First-principles data

Formula & Symmetry & System & experimental value & Functional & Result \\
\hline
BaPdHg & P6$_{3}$/mmc, No. 194 & - & - & PBEsol & phonon-limited resistivity along the most conductive direction at room temperature 18.44 uOhm cm; ratio of the largest to the smallest principal resistivity 2.14; resistivity due to phonon scattering at 77 K, calculated with Ziman's formula 5.27 uOhm cm; temperature coefficient of resistivity (TCR) due to electron-phonon scattering at room temperature 0.34 % per K; Drude relaxation time at room temperature 12.9 fs; Drude plasma frequency ω$_{p}$ from PBEsol 4.11 eV \\
ThPtBe & P4/nmm & - & - & r2SCAN & net magnetization 0.0 Bohr magnetons per atom \\
LiSiS & P$\bar{3}$m1, No. 164 & - & - & derived from a calculation of masses (PBEsol's bands fitted to HSE06's, without spin-orbit coupling) & limited electron m*$_{DOS}$ (HSE06) 0.35 m₀ \\
In$_{4}$Te$_{3}$ & Pnnm, No. 58 & - & formation enthalpy -235.5 kJ/mol, or -0.3487 eV/atom (powder, 298.15 K, bomb calorimetry of the reaction with Te to InTe) & r2SCAN+rVV10 & formation energy per atom -0.4 eV per atom \\
CaSiF6 & R-3 & - & CaSiF6 (tetragonal): density 2.662 g/cm³ & r2SCAN+rVV10 & ρ 3.03 g/cm³; ΔE vs. competing phases -71 meV per atom; cohesive energy (E$_{coh}$) 5.35 eV per atom \\
La$_{3}$Au$_{2}$Sb$_{3}$ & P$\bar{6}$m2, No. 187 & - & - & r2SCAN+rVV10 & ρ 8.42 g/cm³; cohesive energy (E$_{coh}$) 4.77 eV per atom; D(E$_{F}$) 0.025 per eV per atom \\
RbAt & Fm$\bar{3}$m, No. 225 & - & - & r2SCAN+rVV10 & cell volume per atom 52 Å3/atom \\
Tl$_{2}$PtBr$_{4}$ & I4/mmm, No. 139 & - & - & rev-vdW-DF2 & net magnetization 0.0 Bohr magnetons per atom \\
high-temperature hexagonal BaAl$_{2}$O$_{4}$ & - & - & - & DD-RSH-CAM with spin-orbit coupling & theoretical DD-RSH-CAM minimum direct gap minus fundamental gap 0.15 eV \\
TlAgSe & Pnma & - & - & r2SCAN & theoretical band gap 0.9 eV \\
BaZn$_{2}$ & Imma, No. 74 & - & - & PBE & net magnetization 0.0 Bohr magnetons per atom \\
RbCdIn$_{6}$ & P4/mmm, No. 123 & - & - & r2SCAN+rVV10 & solar absorptivity of a planar surface 31 %; localized surface plasmon resonance quality factor −ε$_{1}$/ε$_{2}$ at 633 nm 0.43; reflectance (633 nm) 67 %; luminous transmittance in daylight (10 nm film) 23 %; variation of reflectance R with polarisation at 633 nm 20 points; avg. imaginary dielectric constant from band-to-band transitions (800–2500 nm) 50.9 \\
IrTeI & P3m1, No. 156 & - & - & r2SCAN+rVV10 & ρ 8.86 g/cm³; ΔE vs. competing phases 58 meV per atom; cohesive energy (E$_{coh}$) 4.05 eV per atom \\
Ba$_{2}$MgCd$_{2}$ & Immm, No. 71 & - & - & r2SCAN+rVV10 & cell volume per atom 35 Å3/atom \\
Pt2HgBi & P-6m2 & - & - & r2SCAN & net magnetization 0.0 Bohr magnetons per atom \\
Mg$_{2}$GePBr$_{5}$ & P3m1, No. 156 & - & - & r2SCAN+rVV10 & formation energy per atom -1.2 eV per atom \\
monoclinic ScOF & P21/c & - & - & vdW-DF3-opt2 & formation energy per atom -4.0 eV per atom \\
ScO(OH) & R3m, No. 160 & - & - & r2SCAN+rVV10 & polar well depth 26.1 meV per atom; polarization switching barrier 26.1 meV per atom \\
CeNF & R$\bar{3}$m, No. 166 & - & - & HSE06 & theoretical direct band gap 2.19 eV \\
CsAgO & Cmcm & - & - & r2SCAN+rVV10 & rigidity modulus 5.6 GPa; tensile modulus 15.7 GPa \\
LaSi2P6 & Cmc21 & - & - & r2SCAN+rVV10 & cell volume per atom 21 Å3/atom \\
cubic LiZnSb & - & gap: HSE06, wavelength: 2000, thickness: 500 & - & r2SCAN with spin-orbit coupling, by independent particles and with the shift to HSE06's gap & polarization anisotropy of the absorption onset with spin-orbit coupling 0.00 eV; linear absorption coefficient at a wavelength of 2000 nm including spin-orbit effects 0.00 per μm; upper limit of solar power conversion efficiency (PCE) for a 500 nm film with SOC included 15.4 %; independent-particle electronic dielectric constant ε$_{∞}$ with SOC 13.30 \\
LaRuGeO & P4/nmm, No. 129 & - & - & PBEsol & ω$_{log}$ 11.1 meV; clean-limit London penetration depth 81 nm; clean-limit coherence length 186 nm; spread of SC gap Δ(k) over the FS 150 %; λ × mean-squared phonon energy 161 meV² \\
ZrRh$_{3}$B & Pm$\bar{3}$m, No. 221 & - & - & r2SCAN & formation energy per atom -0.8 eV per atom \\
KSnAs & P63mc & - & - & r2SCAN & ε$_{elec}$ from r2SCAN 8.75 \\
CaSb$_{2}$Te$_{4}$ & R$\bar{3}$m, No. 166 & - & - & rev-vdW-DF2 & formation energy per atom -0.5 eV per atom \\
ScIr3B & Pm-3m & element: Ir & - & PBEsol, harmonic & single-axis r.m.s. vibration amplitude of iridium at 298 K calculated with the PBEsol functional 0.063 Å \\
Tl$_{3}$HgBr$_{5}$ & P4/mmm, No. 123 & - & - & r2SCAN & ε$_{inf}$ 5.62 \\
NaClO3 & R3m & - & - & r2SCAN & net magnetization 0.0 Bohr magnetons per atom \\
KSnBr$_{3}$ & Cmcm, No. 63 & - & - & r2SCAN+rVV10 with independent particles and HSE06's gap, at 589 nm & optical birefringence at λ = 589 nm (provided ħω is below the direct bandgap) 0.168; n at 589 nm (for ħω < direct E$_{g}$) 2.26 \\
KMoO$_{2}$N & Pbcm, No. 57 & - & - & HSE06 & theoretical band gap 3.1 eV \\
Na$_{3}$SbS$_{3}$ & R3c, No. 161 & - & - & r2SCAN+rVV10 & cell volume per atom 23 Å3/atom \\